compound  space group  functional  calculated energy gap [eV]  measured
Zr2RhCd  Fm-3m  r2SCAN  0.00  -
C2Li2MgO6  R-3  r²SCAN+rVV10  5.22  -
Cl3ILa  P21/m  DD-r²SCANH with spin-orbit coupling  2.90  -
Sc5Sn3  P63/mcm  PBE  0.00  -
CdNa2S4Sb  P2  r2SCAN  1.09  -
AgHgS2SbSe  Cmc21  r²SCAN+rVV10  1.08  -
AlP (aluminum phosphide)  R3m  r2SCAN  2.27  AlP (F-43m): band gap = 2.52 eV (0 K, indirect)
CuLi3O5Sb  P-1  r2SCAN  1.26  -
K2CdSiS4  I-42m  HSEsol  4.10  -
CsCuBr3 (cesium copper tribromide)  I4/mmm  HSEsol  0.67  CsCuBr3 (orthorhombic, face-sharing octahedral dimers, C2221): band gap = 1.8 eV (powder, 300 K, diffuse reflectance UV-Vis)
Cl6K2LiRh  C2/m  HSE06  3.31  -
AlLa2NiO6  C2/m  r²SCAN+U  0.59  -